Simulation summary

r2SCAN meta-GGA predicts that rhombohedral Ca-Y-Al compound CaY3Al8 [R3m, no. 160] (-2% (0001) biaxial strain) has a calculated band gap of 0.00 eV.
HSE06+BSE predicts that Mg2SiO4 [P-3m1] (-2.25% uniaxial strain along [1-100]) has a reflectance at 589 nm of 7.152 % and a refractive index at 589 nm of 1.730. In experiments on unstrained Mg2SiO4 (forsterite), the refractive index is 1.67 (at 589 nm, single value for birefringent crystal).
PET-OMAD-S+D3(BJ) (machine-learned potential) predicts that monoclinic As4Se2S3 [C2/c, no. 15] has an atomic volume of 22.4 Å^3/atom.
DFT (PBEsol) predicts that trigonal Ag-Au-Ni-Bi compound AgAuNiBi [P3m1, no. 156] has a DOS within ~0.2 eV of EF of 0.440 states/eV per atom and an average electron speed at the Fermi level of 6.167 10⁵ m/s.
HSE06+D3(BJ) predicts that Hf4ZrTiS2Se10 [P1] (+1% biaxial strain in the (001) plane) has a calculated band gap of 0.99 eV.
r2SCAN meta-GGA predicts that Sc2InAl2N5 [R3m] (at 1.5 GPa) has an atomic volume of 10.4 Å^3/atom.
DFT (PBEsol) predicts that rhombohedral gold indium oxide (AuInO2) [R-3m, no. 166] (fixed AgInO2 cell) has a calculated band gap of 0.00 eV.
DFT (PBEsol) predicts that orthorhombic Mg-Fe-Pd-Pt compound MgFePdPt [Pmm2, no. 25] has a magnetization M of 0.87 μB per atom.
BEEF-vdW gives orthorhombic Sn4Zn4Te3Se5 [Cmm2, no. 35] (Cmm2 atomic arrangement with 58% mixed pairs) a DOS within ~0.4 eV of EF of 0.132 states/eV per atom.
HSE06 hybrid DFT predicts that tetragonal Mg-Zr compound Mg5Zr4 [I4/mmm, no. 139] has a calculated band gap of 0.00 eV.
HSE06 hybrid DFT gives Sr2LaMn2O7 [I4mm] (spins ferromagnetic) a maximum local spin moment of 3.502 μB. When Sr2LaMn2O7 (bilayer Ruddlesden-Popper, tetragonal, type-A AFM, I4/mmm) is measured, the ordered moment is 2.63 μB (for Mn, 20 K, single crystal neutron diffraction).
rev-vdW-DF2 gives triclinic calcium lanthanum platinum silicide (CaLa3Pt2Si2) [P-1, no. 2] a DOS within ~0.4 eV of EF of 0.747 states/eV per atom.